tetragonal CeCu2Si2 (space group #139) was studied in DFT (PBEsol), where its cell parameter a equals 4.032 angstrom and its unit-cell parameter c equals 9.701 angstrom. In the lab, it shows a = 4.092, c = 9.91 Å (198 K, diffraction).
Within r2SCANh, zircon-type ScPO4 is found to have a cell parameter a of 6.576 angstrom and a unit-cell parameter c of 5.781 angstrom. Experiment gives ScPO4 (I41/amd) a = 6.574, c = 5.791 Å (diffraction).
Within PBE+D3, cubic Ba2ZnWO6 (space group #225) is found to have a cell parameter a of 8.140 angstrom. Experimentally, it has a = 8.118 Å (powder XRD).
hcp Y (space group #194) was studied in revPBE+D3, where its cell parameter a equals 3.598 angstrom and its unit-cell parameter c equals 5.586 angstrom. In the lab, it shows a = 3.67 Å (hcp, 298 K).